r²SCAN predicts that D022 VNi3(100) [I4/mmm] (5.2 Å thin film) has an average DOS within approximately ±0.2 eV of the Fermi level of 1.359 states/eV per atom.
GGA-PBEsol predicts that CaAlBSnO6 [R3] has an average electron effective mass of 0.51 m_0.
GGA-PBE predicts that a (0001) slab of trigonal RuCo2 intermetallic [P-3m1] (12.2 Å thin film) (remark: not the ground state; doubtful: it includes the strain energy of another functional's geometry) has a γ_surf of 2.35 J/m2.
revTPSS predicts that orthorhombic rubidium sodium sulfide RbNaS3 [Cmc21] has an E_form of -0.79 eV per atom.
GGA-PBE gives the (100) surface of NbWSi4 [C2/m] (4.0 Å film) (remark: doubtful: it includes the strain energy of another functional's geometry) a γ_surf of 2.14 J/m2.
BLYP gives Ru2CoPtAl4 [P4/mmm] a calculated VBM–CBM gap of 0.00 eV.
GGA-PBEsol gives rhombohedral hafnium zirconium carbide Hf3Zr2C5 [R-3m] an average DOS within approximately ±0.4 eV of the Fermi level of 0.156 states/eV per atom.
GFN1-xTB (tight binding) predicts that monoclinic Si5Ge11 [Pm] has a volume of 23.5 Å³ per atom.
GGA-PBE predicts that CuPt-ordered InGaAs2(11-20) (10.4 Å thin film) has an electron affinity χ of 4.08 eV.
PBE+rVV10L predicts that trigonal zirconium(IV) telluride [P-3m1] has an average DOS within approximately ±0.2 eV of the Fermi level of 0.339 states/eV per atom and a mean magnitude of the group velocity on the Fermi surface of 5.478 10⁵ m/s.
GGA-PBEsol predicts that the (11-20) surface of Pb2SSe [R-3m] (4.2 Å film) has a γ_surf of 0.26 J/m2.
r²SCAN predicts that monoclinic Zr2HfTiGe4Si4 [C2] has an E_form of -0.46 eV per atom.
r²SCAN gives a neutral Nb vacancy defect (next to 4 As and 2 P) in orthorhombic Nb2AsP [Imm2] (+2% biaxial strain in the (001) plane ({001} in the parent tetragonal cell), 36-atom supercell, referenced to the pure elements) a defect formation energy of 4.06 eV.
B3LYP gives a neutral C vacancy defect (next to 4 Si) in tetragonal HfSi4C5 [I-4] (40-atom supercell) a calculated maximum bandgap in the neighbourhood of the Fermi energy of 1.343 eV and a calculated highest occupied to lowest unoccupied eigenvalue gap of 0.000 eV.
vdW-DF predicts that tetragonal strontium silver oxide Sr2AgO4(001) [I4/mmm] (18.7 Å thin film) (remark: doubtful) has a γ_surf of 0.82 J/m2.
LDA gives Ge replacing As in tetragonal lithium beryllium arsenide LiBeAs [P4/nmm] (site fraction 1/8) a calculated maximum bandgap in the neighbourhood of the Fermi energy of 0.794 eV and a calculated highest occupied to lowest unoccupied eigenvalue gap of 0.000 eV.
PET-OMat-S+D3(BJ) (machine-learned potential) predicts that As replacing Te in hexagonal Ga2TeSe [P-6m2] (site fraction 1/8) has a substitutional energy of 0.69 eV.
r2SCAN+rVV10 gives P substituting for O (next to 2 Ti) in Ba3ZrTi2O9 [Amm2] (5.56% P) a calculated highest occupied to lowest unoccupied eigenvalue gap of 0.000 eV.
PBE+D3 gives a neutral N vacancy defect (next to 3 Si and 1 Zn) in trigonal zinc silicon nitride [P3m1] (36-atom supercell) a total magnetization of the cell of 1 μ_B and a maximum site-projected spin moment of 0.247 μ_B.
r²SCAN predicts that monoclinic Cd3HgSeS3 [Pm] has an average electron effective mass of 0.10 m_0.
RPBE gives alpha-elemental tantalum(110) (11.6 Å thin film) an E_vac − EF of 4.83 eV. Experimentally, it has a work function of 4.8 eV (bcc, (110) face).
GGA-PBEsol predicts that S replacing O (site 1 of 2) in tetragonal manganese(II) chromite [I41md] (site fraction 1/16) has a calculated maximum bandgap in the neighbourhood of the Fermi energy of 0.830 eV and a calculated highest occupied to lowest unoccupied eigenvalue gap of 0.830 eV. Experimentally, undoped MnCr2O4 (Fd-3m) has a band gap of 2.5 eV (single crystal, 10 K, optical conductivity onset from reflectivity).
GGA-PBE predicts that a neutral Ni vacancy defect in rhombohedral Ru2RhNiAl4 intermetallic [R-3m] (32-atom supercell) has a mean outward displacement of first-shell atoms from the defect site of -0.048 Å and a largest displacement of a host atom of 0.051 Å.
r²SCAN gives cubic yttrium nickel antimonide YNiSb [F-43m] a calculated VBM–CBM gap of 0.40 eV.
GGA-PBE predicts that Ga substituting for Al in Sc2InAlN4 [C2/m] (1 in 4) has an a of 10.37 Å, a lattice constant b of 3.189 Å, a lattice constant c of 5.542 Å, a ⟨dNN⟩ (dopant site, 6-fold coordination) of 2.216 Å and a relative change in volume per atom of 0.730 %.
GGA-PBE gives the (111) surface of C [Fd-3m] (14.4 Å film, hydrogen-capped) an E_vac − E_VBM of 3.52 eV.
r²SCAN gives tetragonal hafnium zirconate(001) [P-421m] (12.9 Å thin film) a γ_surf of 1.89 J/m2.
LDA gives trigonal GeSi4C4Sn [P3m1] an average DOS within approximately ±0.4 eV of the Fermi level of 0.122 states/eV per atom.
GGA-PBEsol gives a neutral Si vacancy in Pt2Si [I4/mmm] (24-atom cell) an average DOS within approximately ±0.4 eV of the Fermi level of 0.297 states/eV per atom.
GGA-PBEsol gives a (010) slab of hydrophilite (calcium dichloride) (9.7 Å thin film) an electron affinity χ of 2.54 eV.
GGA-PBE predicts that a neutral O vacancy defect (next to 4 Zn) in trigonal magnesium zinc oxide MgZn2O3 [P31m] (36-atom supercell, referenced to the pure elements) (remark: doubtful: it includes the strain energy of another functional's geometry) has a defect formation energy of 3.38 eV.
SevenNet-0 (machine-learned potential) predicts that a (101) slab of tetragonal RuNi intermetallic [P4/mmm] (10.6 Å thin film) has a γ_surf of 1.87 J/m2.